Computed values

| formula | space group | functional | remark | result | expt. |
|---|---|---|---|---|---|
| marcasite-type ruthenium diantimonide | - | PBEsol | - | cell volume per atom 21.0 A^3/atom | volume = 21.05 Å³/atom (diffraction) |
| magnesium chromite | Fd-3m | revPBE | in its own antiferromagnetic order | magnetization M 0.00 μB per atom | - |
| 3R-copper indium oxide | - | r²SCAN0 | without LO-TO splitting | highest-frequency Γ mode without LO–TO splitting 700 cm^-1 | highest zone-centre phonon = 678 cm⁻¹ (3-layer polytype, powder, Raman) |
| B2 RuAl | Pm-3m | r²SCAN | - | formation energy per atom -0.71 eV atom⁻¹ | formation enthalpy = -124.1 kJ/mol, or -0.6431 eV/atom (powder, direct synthesis calorimetry) |
| CsGeB3O7 | Pna21 | r²SCAN+rVV10 | - | cell volume per atom 13.4 A^3/atom | volume = 13.69 Å³/atom (293 K, diffraction) |
| C15 HfZn2 | Fd-3m | MS2 | - | magnetization M 0.23 μB per atom | - |
| L12 scandium trialuminide | - | vdW-DF-cx | - | orientation-averaged shear modulus G 73.1 GPa; isotropic Young's modulus 173 GPa; Poisson's ratio of a randomly oriented polycrystal 0.180; elastic constant C11 187 GPa; elastic constant C12 41.6 GPa; elastic constant C13 41.6 GPa | shear modulus = 68 GPa (L1_2, 298 K), Young's modulus = 164.2 GPa (polycrystal, ultrasonic pulse echo), Poisson's ratio = 0.201 |
| C15 YFe2 | - | optB86b-vdW | - | cell volume per atom 15.4 A^3/atom | - |